DFT results

We ran PET-OMat-S (machine-learned potential) on SiSn (space group No. 187) (+2.25% equibiaxial strain in (0001)) and found that its strain energy is 10.95 meV per atom and its average in-plane stress (tensile positive) is 2.693 GPa.
When Ru2Ti3 (space group No. 139) is calculated with MACE-MPA-0 (machine-learned potential), the atomic volume is 14.9 A^3/atom.
We ran GGA-PBEsol on InGaN2 (space group No. 156) (-2% equibiaxial strain in (0001)) and found that its atomic volume is 13.0 A^3/atom.
When LaCu2 (space group No. 191) is calculated with PW91, the atomic volume is 20.8 A^3/atom. As measured, it has a volume of 20.76 Å³/atom (diffraction).
We ran GGA-PBEsol on MgHg2Te3 (space group I-4m2) (remark: doubtful: the gap is so narrow that the bands may be crossed or inverted) and found that its calculated minimum direct band gap is 0.117 eV.
We ran PET-OMat-S (machine-learned potential) on AlB2-type ScB2 (space group No. 191) (shear strain of +2.25% between the [11-20] and [1-100] directions) and found that its strain energy is 3.654 meV per atom and its shearing stress (τ) is 5.135 GPa.
When zinc-blende GaSb (space group F-43m) (+1% uniaxial strain along [001]) is calculated with r²SCAN+rVV10, the calculated energy gap is 0.42 eV. As measured, unstrained GaSb (zincblende, F-43m) has a band gap of 0.7 eV (300 K).
When NbWMo2 (space group No. 225) is calculated with r²SCAN, the average DOS within approximately ±0.2 eV of the Fermi level is 0.461 states/eV per atom, the ⟨v_F⟩ is 7.541 10⁵ m/s, the modulus of rigidity (Hill average) is 116.6 GPa, the aggregate Young's modulus Y (VRH) is 304.6 GPa, the elastic constant C11 is 474.1 GPa and the elastic constant C12 is 154.8 GPa.
We ran PET-OMat-S (machine-learned potential) on CoSn (space group No. 221) and found that its atomic volume is 15.7 A^3/atom.
When PdNiSn2 (space group P-3m1) is calculated with r²SCAN (remark: without LO-TO splitting), the highest-frequency Γ mode without LO–TO splitting is 239 1/cm.
We ran PBEsol on HSE06 bands with spin–orbit coupling on TiSiC2 (space group No. 115) (-2% equibiaxial strain in (110)) and found that its 300 K electron mobility averaged over x, y and z is 28.87 cm²/Vs, its mean electron mobility in the plane of strain at room temperature is 19.78 cm²/Vs, its cross-plane electron mobility (normal to the strained plane, 300 K) is 47.04 cm²/Vs, its μ_h (300 K, directional average) is 388.8 cm²/Vs, its ⟨μ_h⟩ in the strained plane (300 K) is 347.0 cm²/Vs and its mobility of holes along the normal to the strained plane at room temperature is 472.3 cm²/Vs.
When tetragonal LaC2 (space group I4/mmm) (+2% biaxial strain in the (001) plane, other dimensions held) is calculated with r²SCAN, the average DOS within approximately ±0.2 eV of the Fermi level is 0.326 states/eV per atom, the ⟨v_F⟩ is 7.542 10⁵ m/s, the direction-averaged ω_p is 5.737 eV, the ħω_p,ab is 5.164 eV, the Drude plasma frequency for light polarized along c is 6.738 eV and the direction-averaged ρλ is 12.82 10⁻¹⁶ Ω m².